We ran DFT-r2SCAN on tetragonal MgZrNi₂Sb₂ (I4̄2d) and found that its K/G is 1.58, its vl is 5.42 km s⁻¹, its transverse acoustic velocity is 3.17 km s⁻¹, its average sound velocity is 3.52 km s⁻¹, its Debye temperature is 395 K and its theoretical minimum κL is 0.93 W m⁻¹ K⁻¹.
We ran DFT-r2SCAN on tetragonal Y₂Ni₃ZnGe₄ (P4̄m2) (remark: metallic, and in good metals electrons carry most of the heat) and found that its K/G is 2.18, its vl is 5.21 km s⁻¹, its transverse acoustic velocity is 2.78 km s⁻¹, its average sound velocity is 3.10 km s⁻¹, its Debye temperature is 365 K and its theoretical minimum κL is 0.93 W m⁻¹ K⁻¹.
In the lab, Pt3In2 (P63/mmc) shows a Debye temperature of 254 K (hexagonal Pt3Tl2 type, ceramic, calorimetric, low-temperature heat capacity). We ran DFT-r2SCAN on hexagonal Pt₃In₂ (P6₃/mmc) (remark: metallic, and in good metals electrons carry most of the heat) and found that its K/G is 2.27, its vl is 4.00 km s⁻¹, its transverse acoustic velocity is 2.11 km s⁻¹, its average sound velocity is 2.36 km s⁻¹, its Debye temperature is 264 K and its theoretical minimum κL is 0.65 W m⁻¹ K⁻¹.
We ran DFT-r2SCAN on monoclinic Y₂Pd₂Ga₃ (C2/m) (remark: metallic, and in good metals electrons carry most of the heat) and found that its K/G is 2.41, its vl is 4.64 km s⁻¹, its transverse acoustic velocity is 2.40 km s⁻¹, its average sound velocity is 2.68 km s⁻¹, its Debye temperature is 300 K and its theoretical minimum κL is 0.74 W m⁻¹ K⁻¹.
We ran DFT-r2SCAN on monoclinic Sc₂Zr₃C₄ (C2/m) (remark: metallic, and in good metals electrons carry most of the heat) and found that its K/G is 1.33, its vl is 7.78 km s⁻¹, its transverse acoustic velocity is 4.77 km s⁻¹, its average sound velocity is 5.26 km s⁻¹, its Debye temperature is 641 K and its theoretical minimum κL is 1.6 W m⁻¹ K⁻¹.
We ran DFT-r2SCAN on rhombohedral Sc₈AsSe₃S₄ (R3̄m) (remark: metallic, and in good metals electrons carry most of the heat) and found that its K/G is 1.72, its vl is 6.24 km s⁻¹, its transverse acoustic velocity is 3.57 km s⁻¹, its average sound velocity is 3.97 km s⁻¹, its Debye temperature is 442 K and its theoretical minimum κL is 1.0 W m⁻¹ K⁻¹.
When Na3Ca2BiO6 (Fddd) is calculated with DFT-r2SCAN, the K/G is 1.55, the vl is 5.71 km s⁻¹, the transverse acoustic velocity is 3.36 km s⁻¹, the average sound velocity is 3.73 km s⁻¹, the Debye temperature is 468 K and the theoretical minimum κL is 1.2 W m⁻¹ K⁻¹.
When monoclinic Y₄SnBiSe₂ (P2/m) is calculated with r2SCAN+rVV10 (remark: metallic, and in good metals electrons carry most of the heat), the K/G is 1.62, the vl is 4.38 km s⁻¹, the transverse acoustic velocity is 2.55 km s⁻¹, the average sound velocity is 2.83 km s⁻¹, the Debye temperature is 280 K and the theoretical minimum κL is 0.58 W m⁻¹ K⁻¹.